How well do first-principles methods describe layered Li2MnO3 (C2/m)?

### Density
| source | value | notes |
|---|---|---|
| r2SCAN+U+rVV10 | 3.97 g/cm³ | calculated |
| DFT (LDA) | 4.154 g/cm³ | calculated |
| PBE+U | 3.77 g/cm³ | calculated |
| DFT (PBE) | 3.83 g/cm³ | calculated |
| hybrid DFT (HSE06) | 3.96 g/cm³ | calculated |
| r2SCAN+U | 3.93 g/cm³ | calculated |
| r2SCAN+rVV10 | 4 g/cm³ | calculated |
| DFT (r2SCAN) | 3.95 g/cm³ | calculated |
| measured | 3.9 g/cm³ | monoclinic |
| measured | 3.868 g/cm³ | monoclinic C/2m, powder, pycnometry |

### Highest zone-center phonon (calculated without LO-TO splitting)
| source | value | notes |
|---|---|---|
| r2SCAN+U | 647 cm⁻¹ | calculated |
| measured | 615 cm⁻¹ | monoclinic layered, powder, Raman spectroscopy |
| measured | 603 cm⁻¹ | monoclinic layered, powder, 300 K, micro-Raman |

### Static dielectric constant
| source | value | notes |
|---|---|---|
| r2SCAN+U and HSE06 | 16 | calculated |
| measured | 12.5 | powder, microwave dielectric measurement |
| measured | 11.9 | ceramic, microwave, sintered with barium copper borate aid at 930 C |